DFT results

## PtPdSe3S in #4, +1.5% [010] uniaxial strain
HSE06@PBE results
calculated E_gap: 0.8 eV

## ZrSnO4 in #5, (001) in-plane biaxial strain of +1.5%, no out-of-plane cell relaxation
MACE-MPA-0+D3(BJ) (machine-learned potential) results
ΔE vs. the undeformed cell: 1.019 meV per atom
⟨σ∥⟩ (tension positive): 0.460 GPa

## tetragonal rutile tin(IV) oxide
DFT (r2SCAN) results
bulk modulus: 210 GPa
lab value: bulk modulus 218 GPa (rutile, K' fixed at 7)

## palladium ditelluride in #164, +1% [1-100] uniaxial strain
DFT (PBEsol) results
mean density of states in a window of roughly ±0.2 eV centred on EF: 0.492 states/eV per atom
ΔE vs. the undeformed cell: 0.497 meV per atom
axial stress under uniaxial loading (tensile positive): 0.723 GPa

## Y2VAs2O2 in #187, at p = 2.5 GPa
optB88-vdW results
mean density of states in a window of roughly ±0.2 eV centred on EF: 0.449 states/eV per atom
spin polarisation near the Fermi level: 55.20 %
largest local magnetic moment (spin contribution): 1.586 Bohr magnetons

## AuIn in #123, +3% [001] uniaxial strain
DFT (r2SCAN) results
mean atomic volume: 21 Å^3/atom

## ZrSi2N4 in #160, +1.2% biaxial strain parallel to (0001)
DFT (PBEsol) results
static dielectric constant κ: 29

## GaAsP2Se6 in #4
DFT (PBE) results
remark: doubtful: it includes the strain energy of another functional's geometry
formation energy: -0.1 eV per atom

## AlZn in P4/mmm
PET-MAD-S 1.6 (machine-learned potential) results
mean atomic volume: 16 Å^3/atom

## hcp elemental ruthenium in #194, +2% biaxial strain parallel to (0001)
EAM (force field) results
lowest Γ-point phonon frequency excluding acoustic modes (imaginary reported as negative): 192.5 1/cm

## Hf2TiSnS8, two-dimensional structure
DFT (LDA) results
IP: 6.4 eV

## ordered VTa0.5Nb0.5S4 in #12
DFT (LDA) results
mean density of states in a window of roughly ±0.4 eV centred on EF: 0.673 states/eV per atom

## Si2HfCN2 in #156
SevenNet-l3i5 (machine-learned potential) results
mean atomic volume: 11 Å^3/atom

## Sb in Pm-3m, at 0.5 GPa
r²SCAN+rVV10 results
mean atomic volume: 29 Å^3/atom
lab value: Sb (Pm-3m) at ambient pressure: volume 31.55 Å³/atom (diffraction)

## aluminium nitride in #194, NiAs-type before relaxation
MACE-MPA-0 (machine-learned potential) results
Hill-averaged shear modulus GH: 232.0 GPa
E_VRH: 542.9 GPa
energy difference ΔE with respect to the zincblende phase: 264.7 meV per atom
Poisson's ratio (Voigt–Reuss–Hill average): 0.170
polycrystalline P-wave velocity: 12.01 km/s
vt (polycrystal): 7.572 km/s
lab value: AlN (P63mc): shear modulus 126 GPa (ceramic, hot-pressed), Young's modulus 345 GPa (bulk value), Poisson's ratio 0.237 (ceramic), longitudinal speed of sound 10.72 km/s (typical polycrystalline ceramic, density 3.23 g/cm3); AlN (wurtzite, P63mc): transverse speed of sound 6333 m/s

## ordered CsSn0.5Ge0.5Cl3 in #6
DFT (r2SCAN) results
remark: doubtful
direction-averaged hole mass mh (harmonic mean): 1.810 m0

## W2MoS4Se2, two-dimensional structure, both in-plane lattice constants changed by -3%
DFT (PBEsol) results
calculated minimum direct band gap: 1.927 eV

## ordered Sn0.0625Si0.4375Ge0.5 in #115, at p = 4 GPa
DFT (PBEsol) results
remark: doubtful: the gap is so narrow that the bands may be crossed or inverted
calculated minimum direct band gap: 0.107 eV

## ditantalum pentoxide in #25, +2% biaxial strain parallel to (001)
DFT (PBE) results
longest Ta–neighbour distance in the first coordination sphere: 2.583 angstrom
εzz (z normal to the (001) plane): -1.083 %

## Ca4Bi2O in I4/mmm
DFT (PBEsol) results
Hill-averaged shear modulus GH: 31.47 GPa
E_VRH: 77.82 GPa
elastic stiffness c11: 100.2 GPa
elastic stiffness c12: 25.36 GPa
elastic stiffness c13: 26.53 GPa

## molybdenum(IV) selenide, two-dimensional structure
DFT (PBE) results
direction-averaged hole mass mh (harmonic mean): 0.642 m0
average in-plane Young's modulus of the sheet: 103.6 N/m

## Ga4NPAs2 in I-4
HSE06@PBE results
calculated minimum direct band gap: 1.182 eV

## Ba2ScNbO6 in #123
DFT (PBE) results
mean atomic volume: 14 Å^3/atom

## NbWSe4 in #187
DFT (PBE) results
mean density of states in a window of roughly ±0.2 eV centred on EF: 0.478 states/eV per atom

## Ru4GeV in P-6
DFT (PBE) results
formation energy: 0.0 eV per atom

## ErHf2Zr in Pmm2
DFT (PBEsol) results
formation energy: 0.1 eV per atom

## CaF2-type nickel disilicide, (001) in-plane biaxial strain of +2.4%, no out-of-plane cell relaxation
DFT (PBE) results
average nearest-neighbour interatomic distance: 2.398 angstrom
distance from silicon to the closest atom in its first coordination shell: 2.398 angstrom
longest Si–neighbour distance in the first coordination sphere: 2.398 angstrom

## Al2TaNbO8 in C2
MACE-MPA-0 (machine-learned potential) results
remark: doubtful
lowest Γ-point phonon frequency excluding acoustic modes (imaginary reported as negative): 154.8 1/cm

## ordered Hf0.5Zr0.5NI, two-dimensional structure
DFT (LDA) results
remark: doubtful
electron affinity (EA): 4.4 eV

## Rb2MnTe2 in #72
rVV10 results
largest local magnetic moment (spin contribution): 4.164 Bohr magnetons

## ordered In2S2.5Se0.5 in #5, +0.8% biaxial strain parallel to (010)
DFT (PBE) results
unit-cell edge length a: 11.75 angstrom
lattice parameter b: 6.637 angstrom
c-axis length: 7.261 angstrom
mass per unit volume: 4.916 g/cm^3
average nearest-neighbour interatomic distance: 2.598 angstrom
distance from selenium to the closest atom in its first coordination shell: 2.726 angstrom

## zinc-blende CdTe in F-43m, +2.4% uniaxial strain along [110]
DFT (PBE) results
calculated minimum direct band gap: 0.542 eV
lab value: unstrained CdTe (F-43m): band gap 1.49 eV (300 K)